Simulation summary

Formula	Symmetry	System	Functional	Volume per atom [A^3/atom]	observed
Mo1 S1 Se1	R-3m, no. 166	-	r²SCAN+D4	19.4	-
LiAlSn	P63mc	-	GGA-PBE	22.0	-
Hg2 O4 S1	P2, no. 3	no spin	r²SCAN	18.4	Hg2 O4 S1 (P2/c): volume = 16.61 Å³/atom (diffraction)
Ca1 O6 V2 Y1	P1, no. 1	-	r²SCAN+U	11.0	-
Ni2 Si2 Sr1	I4/mmm, no. 139	-	r²SCAN	16.7	-
BiBO2F2	P3121	-	GGA-PBE	14.8	-
CaHo2Te4	R-3m	-	GGA-PBE	35.5	-
Ba1 La1 Mg1 O6 Sb1	P21/m, no. 11	-	r²SCAN	13.1	-
Li1 Lu1 Sr1 Te3	Cmcm, no. 63	-	r²SCAN+rVV10	29.5	-
Ni1 Ti1 Zn1	P63/mmc, no. 194	-	r²SCAN	13.2	-
NiAl	P213	-	r²SCAN	12.0	NiAl (Pm-3m): volume = 11.96 Å³/atom (diffraction)
Cr2 Ni1 S4	I41/amd, no. 141	-	r²SCAN	16.8	-
Li2AgBi	Cmcm	-	r²SCAN	21.8	Li2AgBi (F-43m): volume = 19.10 Å³/atom (diffraction)
Cu2 Na1 Nb1 S4	Ama2, no. 40	-	r²SCAN+rVV10	22.4	volume = 23.40 Å³/atom (150 K, diffraction)
C1 Ni3 Si1	Pm-3m, no. 221	-	r²SCAN	10.3	-
VCoPt	Imm2	-	r²SCAN	13.1	-
K2 O9 V4	I-4, no. 82	-	r²SCAN+U	17.4	-
Th2Os2I	P63/mmc	-	r²SCAN+rVV10	27.8	-
Al1 Cs2 Fe1 O4	F-43m, no. 216	-	r²SCAN+U	18.2	-
Y4ScNi2Bi	I4/mcm	-	r²SCAN	24.4	-
Cl2 I6 Si3	C2, no. 5	-	rev-vdW-DF2	37.8	-
Ag1 Cu2 O4	Pnnm, no. 58	-	GGA-PBE	12.9	-
Cs2NaSbCl6 double perovskite	-	-	HSEsol	30.9	-
F1 K3 Se1	Pm-3m, no. 221	-	r²SCAN	26.4	-
Li2 Mn9 O16	P-4, no. 81	-	r²SCAN+U	10.7	-
Ba3SrNb2Mo2O12	I-42d	-	r²SCAN	13.6	-
Fe1 K1 S5 Y2	P3m1, no. 156	-	r²SCAN	23.6	-
Ac1 Cl2 O2 Y1	Ima2, no. 46	-	r²SCAN	19.7	-
Al1 Se2 Tl1	I-42d, no. 122	-	HSEsol	27.3	-
Cu1 Fe1 O2	P41212, no. 92	-	r²SCAN	12.3	Cu1 Fe1 O2 (R-3m): volume = 11.41 Å³/atom (diffraction)
double perovskite Sr2YTaO6	-	-	GGA-PBEsol	13.9	volume = 14.04 Å³/atom (293 K, diffraction)
Ag1 Cl3 Hg1	R3c, no. 161	-	r²SCAN+rVV10	24.0	-